Computed values

When unstrained NaAlH4 (I41/a) is measured, the volume is 11.92 Å³/atom (diffraction). sodium aluminum hydride (space group I41/a, #88) (-4.5% biaxial strain in the (001) plane) was studied in PBE, where its average volume per atom equals 10.9 Å3/atom.

As measured, CdIn2Te4 (I-4) has a volume of 34.10 Å³/atom (diffraction). Within PBE, cadmium indium telluride (space group Ama2, #40) is found to have an average volume per atom of 37.4 Å3/atom.

InLiO (space group C2/m, #12) (at 8 GPa) was studied in PET-OMat-S (machine-learned potential), where its average volume per atom equals 14.8 Å3/atom.

Within PET-MAD-S 1.6 (machine-learned potential), CuPb4Se4S4 (space group R3m, #160) (+2.4% biaxial strain in the (0001) plane) is found to have an average volume per atom of 27.3 Å3/atom.